Simulation summary

KLi2CuSe2 in P4/nmm by r2SCAN meta-GGA => atomic volume 20.2 Å3/atom
defect chalcopyrite zinc indium telluride by r²SCAN+rVV10 => atomic volume 33.4 Å3/atom
PdTaTe5 in Cmcm by DFT (PBE) => atomic volume 30.1 Å3/atom
LiCu2As2 in C2/m by r²SCAN+rVV10 => atomic volume 16.2 Å3/atom
Li2ZrTeO6 in R3 by r²SCAN+rVV10 => atomic volume 10.6 Å3/atom; vs experiment: volume = 10.69 Å³/atom (diffraction)
ruthenium(IV) oxide in P4_2/mnm by DFT (PBE) => atomic volume 10.6 Å3/atom; vs experiment: volume = 10.46 Å³/atom (diffraction)
Li15Al2Si3 in R3m by DFT (PBE) => atomic volume 15.3 Å3/atom
beryllium silicate in I-4 by DFT (PBE) => atomic volume 8.8 Å3/atom; vs experiment: Be2SiO4 (R-3): volume = 8.75 Å³/atom (298 K, diffraction)
SmAu2Ge2 in I4/mmm by DFT (PBEsol) => atomic volume 19.7 Å3/atom
Ba4Al4Sn19 in I-43m by r²SCAN+rVV10 => atomic volume 31.7 Å3/atom
Mn2SiTe4 in P-4m2 by r²SCAN+rVV10 => atomic volume 29.6 Å3/atom
Fe6ZnInH2 in Fm-3m by r2SCAN meta-GGA => atomic volume 10.7 Å3/atom
Rb2Se3 in Cmc2_1 by DFT (PBE) => atomic volume 35.7 Å3/atom; vs experiment: volume = 34.02 Å³/atom (diffraction)
RhGeAs in Pmn2_1 by r2SCAN meta-GGA => atomic volume 16.9 Å3/atom
La2LuAlO6 in C2/m by r2SCAN meta-GGA => atomic volume 12.7 Å3/atom
Li6NiCl8 in Fm-3m by r²SCAN+rVV10 => atomic volume 17.2 Å3/atom
ZrIrBi in F-43m by r²SCAN+rVV10 => atomic volume 22.1 Å3/atom
LiScIr2H6 in Fm-3m by r2SCAN meta-GGA => atomic volume 8.6 Å3/atom
Cu3CoO6 in R-3 by r²SCAN+U => atomic volume 9.6 Å3/atom
Cd3Si13P12Cl10 in P3 by r²SCAN+rVV10 => atomic volume 23.4 Å3/atom
RbCuZrS3 in Cmmm by r²SCAN+rVV10 => atomic volume 22.5 Å3/atom
β-Fe2O(PO4) by r²SCAN+U => atomic volume 11.3 Å3/atom; vs experiment: volume = 11.08 Å³/atom (293 K, diffraction)
FeTiF8 in P-1 by r²SCAN+U+rVV10 => atomic volume 12.2 Å3/atom
magnesium iodate in P2_1 by r²SCAN+rVV10 => atomic volume 14.3 Å3/atom
Lu2Cr2O7 in C2/m by r²SCAN+U => atomic volume 13.6 Å3/atom
CsRhSn4 in I4/mcm by r2SCAN meta-GGA => atomic volume 32.3 Å3/atom
CrRuBr6 in P-62m by r²SCAN+U+rVV10 => atomic volume 27.2 Å3/atom
yttrium niobate in I4_1/amd by DFT (PBE) => atomic volume 14.8 Å3/atom; vs experiment: YNbO4 (C2/c): volume = 12.36 Å³/atom (diffraction)
CeHgF6 in P2_1/m, spin-restricted by r2SCAN meta-GGA => atomic volume 13.1 Å3/atom
VMn2FeP4 in Cc by r2SCAN meta-GGA => atomic volume 12.4 Å3/atom
CsMnBr4 in R-3 by r²SCAN+U => atomic volume 35.4 Å3/atom
LuSBr in Cmcm by r²SCANh => atomic volume 32.3 Å3/atom